First-principles data

Compound & Space group & Case & experimental value & Theory & Remark & Result \\
\hline
monoclinic Ba$_{2}$BiTaO$_{6}$ & - & - & - & GGA-PBEsol & - & electron band mass 0.47 m_0 \\
ordered PdTe$_{0.5}$Se$_{0.5}$S & P1, No. 1 & P1 chemical order, 56% hetero-pairs & - & GGA-PBEsol & - & energy per atom referenced to the P21 atomic arrangement -0.106 meV per atom \\
rhombohedral PbZrN$_{2}$ & R$\bar{3}$m & - & - & GGA-PBEsol & doubtful: two programs disagree under PBEsol & softest optical mode frequency at q = 0 (negative if unstable) -72.60 cm-1 \\
hexagonal HgS & P6$_{3}$/mmc & - & - & DFT-LDA & - & DOS within ~0.2 eV of E$_{F}$ 0.274 states/eV per atom; mean Fermi speed 4.220 10⁵ m/s \\
monoclinic Li$_{2}$GeTe$_{3}$ & Cc & - & - & GGA-PBEsol & - & density 4.682 g/cc; average nearest-neighbor distance 2.640 Å; lattice constant a 6.818 Å; b lattice parameter 13.54 Å; cell parameter along the c axis 7.213 Å; β (conventional cell) 91.19 degrees \\
tetragonal RbCdCl$_{2}$Br & P4/mmm & - & - & DFT-LDA & - & Hill shear modulus 15.64 GPa; Hill Young's modulus E$_{H}$ 41.58 GPa; elastic modulus C$_{11}$ 76.91 GPa; elastic modulus C$_{12}$ 25.36 GPa; elastic modulus C$_{13}$ 21.94 GPa \\
KAlSiO4 & I-4 & -0.5% biaxial strain in the (001) plane & - & r²SCAN & - & directional harmonic mean hole mass ⟨1/m$_{h}$*⟩⁻¹ 2.442 m_0; 50th-percentile optical transition energy 13.80 eV; ΔE vs. the undeformed cell 0.352 meV per atom; average of the two in-plane principal stresses (tension taken as positive) -0.520 GPa \\
orthorhombic CsPbI$_{3}$ & Cmcm & - & - & PET-MAD-S 1.6 (machine-learned potential) & - & Hill shear modulus 7.04 GPa; Hill Young's modulus E$_{H}$ 18.27 GPa; ΔE relative to Pnma 9.13 meV per atom; isotropic Poisson ratio (VRH) 0.298; polycrystalline longitudinal sound velocity 2.181 km/s; polycrystalline transverse sound velocity 1.170 km/s \\
rhombohedral MnCo$_{3}$ & R$\bar{3}$m & - & - & BEEF-vdW & doubtful: it includes the strain energy of another functional's geometry & ΔH$_{f}$ 0.11 eV atom⁻¹ \\
Pb4Zn3Se7 & R3m & at 1 GPa & - & PET-OMAD-S (machine-learned potential) & - & average volume per atom 23.3 Å3/atom \\
Zr2TiPd2Ni2As4 & Pm & -3% biaxial strain in the (001) plane & - & GGA-PBEsol & - & average volume per atom 15.7 Å3/atom \\
tetragonal TaV$_{4}$W$_{5}$ & P4/mmm & - & - & PET-MAD-S 1.6 (machine-learned potential) & without LO-TO splitting & highest phonon wavenumber at q = 0 (without LO–TO splitting) 302 cm-1 \\
tetragonal CeIrAl$_{4}$Ga$_{2}$ & P4/mmm & under +6.75% shear between [110] and [001] & - & HSE & - & DOS within ~0.2 eV of E$_{F}$ 0.354 states/eV per atom; ΔE vs. the undeformed cell 18.78 meV per atom; shear stress 4.862 GPa \\
monoclinic C$_{10}$H$_{16}$N$_{2}$O$_{3}$Te$_{4}$ & C2/c & - & - & r2SCAN+D3(BJ) & - & electron band mass 3.92 m_0 \\
rhombohedral SrSc$_{2}$FeO$_{6}$ & R$\bar{3}$ & - & - & WC & - & net magnetic moment μ 0.20 μB per atom \\
ZrPtSSe3 & Cm & - & - & HSE06+D3 & - & theoretical E$_{g}$ (direct) 1.761 eV; 50th-percentile optical transition energy 4.195 eV \\
tetragonal NbPt$_{6}$Ga & P4/mmm & - & - & mBEEF & - & DOS within ~0.2 eV of E$_{F}$ 0.306 states/eV per atom \\
trigonal Ga$_{2}$TeSe & P3m1 & - & - & HSE06+D3 & - & elastic modulus C$_{33}$ 20.87 GPa; elastic modulus C$_{44}$ 5.93 GPa; isotropic Poisson ratio (VRH) 0.234 \\
trigonal Rh$_{3}$NiGa$_{2}$ & P$\bar{3}$m1 & -2% strain applied along the [1$\bar{1}$00] axis & - & r²SCAN & - & DOS within ~0.2 eV of E$_{F}$ 0.469 states/eV per atom; spin polarisation in the vicinity of the Fermi level -53.13 %; highest spin magnetic moment among all atomic sites 0.982 μB; ΔE vs. the undeformed cell 4.230 meV per atom; applied uniaxial stress (σ > 0 for tension) -4.380 GPa \\
C1b NiMnSb & - & - & volume 17.16 Å³/atom (diffraction) & PET-OMat-S (machine-learned potential) & - & average volume per atom 17.2 Å3/atom \\
tetragonal KAlSe$_{2}$ & I4/mcm & -1.2% (001) biaxial strain & - & HLE17 & - & theoretical bandgap energy 3.78 eV \\
cubic Ti$_{3}$Sn & Pm$\bar{3}$m & - & - & DFT-LDA & doubtful & mean Fermi speed 1.997 10⁵ m/s \\
tetragonal BaCu$_{2}$O$_{2}$ & I4$_{1}$/amd & lattice parameters set to SrCu$_{2}$O$_{2}$ values & - & GGA-PBEsol & - & theoretical bandgap energy 1.20 eV \\
tetragonal Mn$_{4}$Fe$_{2}$GeSi & P$\bar{4}$m2 & under biaxial strain of -3.6% in the (001) plane, other dimensions fixed & - & r²SCAN & doubtful & net magnetic moment μ 0.50 μB per atom \\
monoclinic C$_{2}$N$_{2}$O$_{6}$S$_{2}$ & C2/c & under 3 GPa pressure & - & r2SCAN+rVV10 & - & electron band mass 2.97 m_0 \\
rhombohedral CuGeBiSe & R3m & - & - & MACE-MPA-0 (machine-learned potential) & - & softest optical mode frequency at q = 0 (negative if unstable) 35.80 cm-1 \\
ZrNb2VN4 & P2/m & no spin & - & GGA-PBEsol & - & DOS within ~0.4 eV of E$_{F}$ 0.576 states/eV per atom; total energy referenced to the ferromagnetically initialised calculation 6.79 meV per V atom \\
tetragonal TiCoCu & I4mm & - & - & LDA (VWN) & - & net magnetic moment μ 0.00 μB per atom \\
tetragonal Ti$_{5}$Rh$_{4}$Al & P4/mmm & - & - & AM05+SOC & - & DOS within ~0.2 eV of E$_{F}$ 1.201 states/eV per atom \\
tetragonal Sr$_{3}$Al & P4/mmm & - & - & PET-OMat-S (machine-learned potential) & - & average volume per atom 42.5 Å3/atom \\
cubic MgSnF$_{6}$ & Fm$\bar{3}$m & - & - & MACE-MPA-0 (machine-learned potential) & without LO-TO splitting & highest phonon wavenumber at q = 0 (without LO–TO splitting) 631 cm-1 \\
monoclinic Y$_{5}$Pt$_{4}$ & C2/m & - & - & MACE-MPA-0 (machine-learned potential) & - & Hill shear modulus 27.08 GPa; Hill Young's modulus E$_{H}$ 72.75 GPa; isotropic Poisson ratio (VRH) 0.343; polycrystalline longitudinal sound velocity 3.508 km/s; polycrystalline transverse sound velocity 1.714 km/s; Debye temperature Θ$_{D}$ from the average sound velocity 197.3 K \\